Computed values

pyrite-type RhSe$_{2}$
functional: vdW-DF3-opt2
lattice constant a: 6.049 Å
experiment: a = 6.002 Å (pyrite, 66.7 at.% Se, X-ray powder diffraction)

Ga2 Ge1 Na2 S6 in Fdd2, No. 43
functional: DFT-PBE
lattice constant a: 12.652 Å
lattice constant b: 22.982 Å
lattice constant c: 7.461 Å
experiment: a = 12.405, b = 22.73, c = 7.274 Å (293 K, diffraction, on the paper's own axes)

sursassite (Mn$_{2}$Al$_{3}$Si$_{3}$O$_{11}$(OH)$_{3}$)
functional: MS2
elastic constant C33: 281 GPa
elastic constant C44: 62.4 GPa
elastic constant C66: 89.3 GPa

alpha-Bi$_{2}$Mo$_{3}$O$_{12}$
functional: HSE06, corrected for spin-orbit coupling
formation energy: -1.66 eV per atom

marcasite-type OsP$_{2}$ in Pnnm, No. 58, based on the r2SCAN crystal structure
functional: r2SCANh
theoretical least direct gap: 1.76 eV

Ba2 O18 Te3 V4 in C2/c, No. 15
functional: HSE06, corrected for spin-orbit coupling
theoretical band gap: 4.29 eV

Bi2 Ga4 O9 in Pbam, No. 55
functional: DFT-HSE06
theoretical band gap: 4.32 eV
experiment: band gap 2.75 eV (powder)

Ba2 Bi1 In1 Se5 in Cmc2$_{1}$, No. 36, based on the r²SCAN-rVV10 crystal structure
functional: QSGW
theoretical least direct gap: 2.74 eV